Computed values

1. HfZrSnSe6 [P3m1]: r²SCAN density of states within about 0.2 eV of the Fermi level 0.344 states/eV per atom
2. IrSi2 [Fm-3m]: GGA-PBEsol density of states within about 0.2 eV of the Fermi level 0.316 states/eV per atom, mean Fermi velocity 8.450 10⁵ m/s, shear modulus (Hill average) 24.32 GPa, Young's modulus (Hill average) 70.05 GPa, elastic constant C11 214.0 GPa, elastic constant C12 186.5 GPa
3. hexagonal MnPtGe [P6₃/mmc]: v2-sregTM density of states within about 0.2 eV of the Fermi level 0.526 states/eV per atom, spin polarisation near the Fermi level -29.60 %, largest spin moment on one atom 3.467 μB
4. Lu2Mo2C3 [C2/m], +1.5% biaxial strain in the (001) plane, other dimensions held: PBEsol+SOC density of states within about 0.2 eV of the Fermi level 0.331 states/eV per atom
5. B2 neptunium arsenide: r²SCAN density of states within about 0.2 eV of the Fermi level 0.869 states/eV per atom, mean Fermi velocity 3.325 10⁵ m/s, spin polarisation near the Fermi level 94.50 %, largest spin moment on one atom 3.756 μB [measured: NpAs (NaCl type, Fm-3m): ordered moment = 2.5 μB (for Np)]
6. tetragonal HfRhIn₅ [P4/mmm]: GGA-PBEsol density of states within about 0.2 eV of the Fermi level 0.415 states/eV per atom, shear modulus (Hill average) 35.52 GPa, Young's modulus (Hill average) 94.75 GPa, elastic constant C11 150.5 GPa, elastic constant C12 51.95 GPa, elastic constant C13 75.88 GPa
7. hexagonal MnCoGe [P6₃/mmc], uniaxially strained by -2.25% along [11-20], zero transverse strain: GGA-PBEsol density of states within about 0.2 eV of the Fermi level 0.804 states/eV per atom, spin polarisation near the Fermi level -14.26 %, largest spin moment on one atom 2.389 μB, energy relative to the unstrained cell 6.732 meV/atom, uniaxial stress, positive in tension -8.358 GPa [measured: MnCoGe (hexagonal Ni2In-type, P63/mmc): ordered moment = 2.4 μB (for Mn, NMR)]
8. trigonal Hf₃SSe₂Te₃ [P3m1], -1.6% isotropic strain within the (0001) plane: HSE density of states within about 0.2 eV of the Fermi level 0.137 states/eV per atom
9. tetragonal Ag₂InSbSe₄ [I-4m2], -1% isotropic strain within the (001) plane: GGA-PBEsol density of states within about 0.2 eV of the Fermi level 0.263 states/eV per atom, energy relative to the unstrained cell 2.303 meV/atom, mean in-plane stress, positive in tension -1.650 GPa
10. L12 VRh₃, +0.8% isotropic strain within the (111) plane: TPSS density of states within about 0.2 eV of the Fermi level 0.599 states/eV per atom, mean Fermi velocity 4.787 10⁵ m/s, energy relative to the unstrained cell 3.128 meV/atom, mean in-plane stress, positive in tension 4.833 GPa
11. tetragonal cobalt distannide [I4/mcm], +3% [100] uniaxial strain: r²SCAN density of states within about 0.2 eV of the Fermi level 0.446 states/eV per atom, energy relative to the unstrained cell 9.641 meV/atom, uniaxial stress, positive in tension 5.680 GPa
12. tetragonal YScAl₆ [P4/mmm]: N12 density of states within about 0.2 eV of the Fermi level 0.331 states/eV per atom
13. Pd2AgCu3 [P4/mmm]: r²SCAN density of states within about 0.2 eV of the Fermi level 0.218 states/eV per atom, shear modulus (Hill average) 40.28 GPa, Young's modulus (Hill average) 111.1 GPa, energy relative to the I4/mmm structure 5.30 meV/atom, Poisson's ratio (Hill average) 0.379
14. hexagonal Pd₂AgCu₂In [P-6m2], 8 GPa: GGA-PBEsol density of states within about 0.2 eV of the Fermi level 0.349 states/eV per atom
15. NpSbTe [P4/nmm]: DFT-LDA density of states within about 0.2 eV of the Fermi level 2.829 states/eV per atom, spin polarisation near the Fermi level 92.19 %, largest spin moment on one atom 3.551 μB
16. monoclinic Co₃Ag₂Cu₂ [C2/m]: GGA-PBEsol density of states within about 0.2 eV of the Fermi level 0.773 states/eV per atom, spin polarisation near the Fermi level -57.13 %, largest spin moment on one atom 1.661 μB